Calculated properties

We ran DFT (PBEsol) on Li3BiSe4 (space group I-42m) and found that its formation enthalpy is -0.64 eV atom⁻¹.

When orthorhombic CaPtAl2 (space group #63) is calculated with PET-OMat-S (machine-learned potential), the formation enthalpy is -0.86 eV atom⁻¹.

We ran HSE06+D3 on FeNb2S6 (space group Cm) (+0.8% uniaxial strain along [010]) (remark: doubtful) and found that its hole effective mass (harmonic mean over directions) is 1.999 m_e.

When orthorhombic InB7N8 (space group #44) is calculated with r2SCAN+D3(BJ), the calculated density is 3.063 g/cm3, the average distance from each atom to its closest neighbor is 1.498 Å, the lattice parameter a is 2.612 Å, the lattice parameter b is 26.62 Å, the cell length c is 4.718 Å and the average In-site bond length (3 nearest neighbors) is 1.779 Å.

We ran LAK on orthorhombic perovskite YScO3 (-3% uniaxial deformation along [001]) and found that its median photon energy hν for optical transitions is 9.184 eV.

We ran HSE06 hybrid DFT on hexagonal WRuCo (space group #194) and found that its theoretical electronic band gap is 0.00 eV.

We ran r2SCAN meta-GGA on tetragonal TiPd2 (space group #139) (at 5 GPa) and found that its DOS near EF (about ±0.2 eV) is 0.634 states/eV per atom and its avg. Fermi velocity vF is 3.463 10⁵ m/s.

We ran PBEsol+DMFT on monoclinic NbVPd10 (space group #12) and found that its largest screened d-shell local moment in the paramagnetic phase is 1.539 μB, its largest instantaneous d-shell moment m_inst is 2.343 μB and its quasiparticle mass enhancement is 1.917.

When orthorhombic PbTi2SnO6 (space group #38) (-1% uniaxial deformation along [100]) is calculated with HSE06 hybrid DFT, the longest Pb bond length in the first coordination shell is 2.701 Å and the mean transverse strain ε_trans is 0.521 %.

We ran HSE06 hybrid DFT on rhombohedral Ba2Pd6SiAs (space group #166) and found that its theoretical electronic band gap is 0.00 eV.

We ran HSE06 hybrid DFT on PuRh2Si2 (space group I4/mmm) (+3% biaxial strain in the (100) plane, other dimensions held) (remark: not the ground state) and found that its DOS near EF (about ±0.2 eV) is 0.306 states/eV per atom, its spin polarization P close to the Fermi level is -1.63 % and its maximum site-projected spin moment is 4.923 μB.

When monoclinic GaSbSe (space group #8) is calculated with DD-RSH-CAM, the theoretical electronic band gap is 1.89 eV.

We ran DFT (PBEsol) on PtNi2Si4 (space group R-3m) and found that its cell volume per atom is 13.5 Å3/atom.

When tetragonal NaAlSiO4 (space group #82) (I-4 site ordering, fraction of unlike pairs = 33%) is calculated with HSE06 hybrid DFT, the cell volume per atom is 13.7 Å3/atom. Measurements on NaAlSiO4 (P32) find a volume of 13.44 Å³/atom (300 K, diffraction).

We ran MACE-MPA-0 (machine-learned potential) on orthorhombic NiCu2 (space group #63) and found that its bulk modulus B0 is 147 GPa.

We ran r2SCAN meta-GGA on L12 VRh3 ((001) in-plane biaxial strain of -0.8%) and found that its avg. Fermi velocity vF is 5.128 10⁵ m/s, its strain energy per atom is 2.594 meV atom⁻¹ and its avg. in-plane stress (+ = tension) is -3.863 GPa.